Simulation summary

[HSE06@PBE] LaYTa₂O₈ [#3], Nb-on-Ta substitution (site 1 of 2), 1 out of 4: calculated widest gap near the Fermi level = 5.667 eV, calculated gap between filled and empty levels = 5.667 eV
[r2SCAN meta-GGA] PdSe [P63/mmc], (11-20) surface, 7.6 Å film: work function = 5.13 eV
[DFT-LDA] Ca₈BiSb₃O₂ [#38]: volume = 24.3 Å³ per atom
[WC] PtAl [P4/mmm], (101) surface, 12.8 Å film (remark: doubtful: it includes the strain energy of another functional's geometry): surface energy = 1.22 J/m²
[DFT (PBE)] W₂TiVO₈ [#65] (remark: doubtful): density of states within about 0.4 eV of the Fermi level = 0.527 states/eV per atom, shear modulus (Hill average) = 117.5 GPa, Young's modulus (Hill average) = 303.8 GPa, Poisson's ratio (Hill average) = 0.293, longitudinal speed of sound in a polycrystal = 7.290 km/s, transverse speed of sound in a polycrystal = 3.944 km/s
[PET-OMat-S (machine-learned potential)] MnSe (manganese selenide) [#166], neutral H interstitial, supercell of 28 atoms, under selenium-rich conditions: defect formation energy = 1.16 eV
[PET-OMat-S (machine-learned potential)] HfSiO₄ (hafnium silicate) [#141]: volume = 11.0 Å³ per atom [lab value: volume = 10.73 Å³/atom (diffraction)]
[DFT (PBE)] t-hafnium oxide, In-on-Hf substitution, 1 out of 8: largest spin moment on one atom = 0.063 μB
[r2SCAN meta-GGA] AgNiAl [I4mm], (110) surface, 8.5 Å film (remark: doubtful: it includes the strain energy of another functional's geometry): surface energy = 1.40 J/m²
[DFT (PBE)] GeAlAsSe (110) surface [#123], 8.2-Å-thick slab: mean distance to the nearest neighbour = 2.644 Å, distance between the film's outermost nuclei = 5.633 Å, shortest distance between two atoms = 2.529 Å
[PET-OMAD-S+D3(BJ) (machine-learned potential)] TeSe₁₁ [#5] (remark: doubtful: it relaxed to a cell whose proportions differ from the given one's by over 8%): bulk modulus = 47 GPa
[DFT-LDA] Li₄NH (lithium nitride hydride) [#88], (001)-oriented surface, 7.4-Å-thick slab: electron affinity = 1.70 eV
[rSCAN] SnGeSi2O8 [Cmm2] (remark: doubtful: it includes the strain energy of another functional's geometry): energy of formation = -2.26 eV per atom
[DFT (PBEsol)] MgFeF₄ (100) surface [#65], 10.0-Å-thick slab: largest spin moment on one atom = 3.446 μB
[DFT (PBEsol)] clinopyroxene MgGeO3 [C2/c], (001) surface, 5.1 Å film: mean distance to the nearest neighbour = 1.786 Å, distance between the film's outermost nuclei = 4.405 Å, shortest distance between two atoms = 1.681 Å
[DFT (PBEsol)] Mg₃ZnO₄ (010) surface [#12], 7.5-Å-thick slab: surface energy = 2.13 J/m²
[DFT (PBE)] Ag, (111) film, about 9 Å thick: work function = 4.54 eV
[r2SCAN meta-GGA] HfZrC₂ [#166], neutral Hf monovacancy, pure-element reservoirs, 28-atom supercell: defect formation energy = 9.78 eV
[PET-OMat-S (machine-learned potential)] Ti2C [Fd-3m]: volume = 13.4 Å³ per atom
[SevenNet-l3i5 (machine-learned potential)] GaAl5N6 [Cm], Ge substituting for Al (site 2 of 5), 1 in 10: substitution energy = 4.01 eV
[PET-OMat-S+D3(BJ) (machine-learned potential)] AlIn₃Ga₂As₆ [#1]: shear modulus (Hill average) = 29.82 GPa, Young's modulus (Hill average) = 76.88 GPa, highest zone-centre vibration of the computed cell = 336.5 cm⁻¹, energy of mixing from In2GaAs3 and Al2GaAs3 in the Cc structure = 5.840 meV/atom, Poisson's ratio (Hill average) = 0.289, Vickers hardness (empirical estimate) = 4.502 GPa
[DFT (PBEsol)] YScO₃ (yttrium scandate) [#11], (010)-oriented surface, 3.7-Å-thick slab: ionization potential = 5.33 eV
[r2SCAN meta-GGA] GeSi₂C₂Sn (11-20) surface [#156], 5.2-Å-thick slab: work function = 4.78 eV
[DFT (PBE)] Ti₃Pd₅ (110) surface [#123], 7.0-Å-thick slab: mean distance to the nearest neighbour = 2.611 Å, distance between the film's outermost nuclei = 4.580 Å, shortest distance between two atoms = 2.569 Å